According to r2SCAN, LiPd5Zn4 (space group P4/mmm) has a formation energy of -0.57 eV per atom.

According to PBE, NaHfFeH6 (space group F-43m) has a formation energy of -0.24 eV per atom.

According to r2SCAN+U+rVV10, FeIrCl6 (space group P-31c) has a formation energy of -0.88 eV per atom.

According to r2SCAN, NaHF(BF4) (space group P-1) has a formation energy of -2.79 eV per atom.

According to PBE, Re2Si (space group I4/mmm) has a formation energy of -0.21 eV per atom.

According to r2SCAN, LaZn5 (space group P6/mmm) has a formation energy of -0.35 eV per atom. Experimentally, it has a formation enthalpy of -0.3254 eV/atom (powder, 298 K, solution calorimetry in liquid tin).

At the PBE level, YCo4P3 (space group P4/mmm) shows a formation energy of -0.85 eV per atom.

According to r2SCAN+rVV10, CsInBiSb (space group Cmmm) has a formation energy of -0.41 eV per atom.